Simulation summary

LiNbO2 (P63/mmc), -2% biaxial strain in the (11-20) plane; GGA-PBEsol; static dielectric constant: 13.7
SeO2 (P43212); GGA-PBE; average volume per atom: 16.6 Å³ per atom [experiment: SeO2 (P42/mbc): volume 14.75 Å³/atom (286 K, diffraction)]
cubic SrTiO3 (Pm-3m); GW (G0W0@PBE); theoretical electronic band gap: 3.30 eV [experiment: band gap 3.2 eV (298 K)]
orthorhombic Ba1 O6 Pb1 Sn2 (Pmm2, No. 25), biaxially strained by -1% in the (100) plane; GGA-PBE (remark: doubtful); hole conductivity effective mass (directional harmonic mean): 1.281 m_e